Computed values

Compound  Theory  Remark  Highest-frequency Γ mode without LO–TO splitting [cm-1]  measured
beta-copper aluminum dioxide  MACE-MPA-0 (machine-learned potential)  without LO-TO splitting  779  CuAlO2 (delafossite, R-3m): highest zone-centre phonon = 767 cm⁻¹ (powder, Raman spectroscopy)